compound & symmetry & system & lab value & method & remark & result \\
\hline
LuTbTe2 & R-3m, no. 166 & - & - & PBEsol & - & magnetic moment 1.39 μB per atom \\
ordered AlP0.6As0.4 & I-4m2, no. 119 & - & - & GFN1-xTB (tight binding) & - & volume 21.5 Å³ per atom \\
CuAu-ordered CuInS2 & P-4m2 & -1% uniaxial strain along [100] & unstrained CuInS2 (chalcopyrite, I-42d): band gap 1.55 eV (single crystal, optical absorption) & PBE & - & calculated band gap 0.00 eV \\
SnS2 & - & two-dimensional crystal & - & HSE06@PBE & - & ionization energy 7.38 eV \\
HfSi5N8 & R-3m, no. 166 & - & - & PBE0@PBE & - & calculated band gap 3.96 eV \\
Mo3Cr3Si2 & R32 & -3% uniaxial strain along [0001] & - & PBEsol & - & density of states within about 0.2 eV of the Fermi level 0.641 states/eV per atom; energy relative to the unstrained cell 13.31 meV/atom; uniaxial stress, positive in tension -10.88 GPa \\
K4PbI6 & Pbam, no. 55 & - & - & PBE & doubtful: it includes the strain energy of another functional's geometry & formation energy -1.35 eV per atom \\
B2 RhAl & Pm-3m & - & - & r2SCAN & - & volume 13.2 Å³ per atom \\
Ni3Au3Sn2 & R-3m, no. 166 & (11-20) in-plane biaxial strain of +1.5%, no out-of-plane cell relaxation & - & PBEsol & - & density of states within about 0.2 eV of the Fermi level 0.480 states/eV per atom; energy relative to the unstrained cell 5.818 meV/atom; mean in-plane stress, positive in tension 3.699 GPa \\
L12 ScAl3 & Pm-3m & +1.5% biaxial strain in the (001) plane & - & r2SCAN & - & volume 17.4 Å³ per atom \\
In3Ga2AlAs6 & Cm, no. 8 & using the In3Ga2AlSb6 cell parameters & - & r2SCAN & - & mean distance to the nearest neighbour 2.709 Å; mean distance from the As site to its 4 nearest neighbours 2.752 Å \\
Pt2Ni2SiGe3 & Pm, no. 6 & - & - & MACE-MPA-0 (machine-learned potential) & - & volume 15.0 Å³ per atom \\
MoCr3O8 & Cmmm, no. 65 & at a pressure of 6 GPa & - & r2SCAN & - & magnetic moment 0.67 μB per atom \\
ZnCdSn2O6 & R3, no. 146 & - & - & PBEsol+D3(BJ) & - & calculated smallest direct gap 1.294 eV \\
CuAu-ordered In0.5Ga0.5Sb & - & uniaxial ε_[100] = +2.4%, ε⊥ = 0 & - & PBEsol & - & energy relative to the unstrained cell 4.119 meV/atom; uniaxial stress, positive in tension 1.835 GPa \\
Ru5Rh & Pmm2 & +2% biaxial strain in the (001) plane & - & PET-OMat-S (machine-learned potential) & - & volume 14.2 Å³ per atom \\
HfMn2Ni20P6 & Fm-3m, no. 225 & - & - & PBE & - & magnetic moment 0.00 μB per atom \\
delta-WN & P-6m2, no. 187 & - & - & PBEsol & - & density of states within about 0.2 eV of the Fermi level 0.496 states/eV per atom; mean Fermi velocity 7.239 10⁵ m/s \\
HfSnS4 & Pc, no. 7 & - & - & PBE0 & - & calculated band gap 1.72 eV \\
TaRuRhCo & Pmmm, no. 47 & - & - & PET-OMat-S (machine-learned potential) & - & volume 13.9 Å³ per atom \\
SnZrO3 & P4mm, no. 99 & - & - & PBEsol & - & hole mass (harmonic mean over directions) 0.499 m_e \\
4H-ZnS & P63mc & - & - & Stillinger-Weber (force field) & - & lowest optical phonon at the zone centre (negative if imaginary) 56.67 cm⁻¹ \\
AlB5N3P3 & P3m1, no. 156 & - & - & rev-vdW-DF2 & doubtful: the k-mesh, or the interpolation on it, may be too coarse & density of states within about 0.4 eV of the Fermi level 0.106 states/eV per atom \\
ordered Si0.5Ge0.5 & P2_1/m, no. 11 & (001) biaxial strain, ε = -2% & - & GFN1-xTB (tight binding) & - & volume 22.5 Å³ per atom \\